Simulation summary

Formula  Symmetry  System  Theory  Remark  Result  lab value
BSb  P-6m2, no. 187  -  DFT (LDA)  -  volume 21.9 Å³/atom  -
Ta2VN3  P3  -  DFT-PBEsol  -  volume 10.6 Å³/atom  -
Sb$_2$SeTe$_2$  R3m, no. 160  -  HSE06@PBE  -  theoretical band gap 0.23 eV  Sb2SeTe2 (alloy, R-3m): band gap 0.38 eV (4.2 K, infrared transmission)
CdSe  F-43m, no. 216  on the lattice of CdS  Stillinger-Weber (force field)  without LO-TO splitting  highest zone-center phonon frequency 285 cm-1  unstrained CdSe (zincblende, F-43m): zone-centre TO phonon 169 cm⁻¹ (300 K)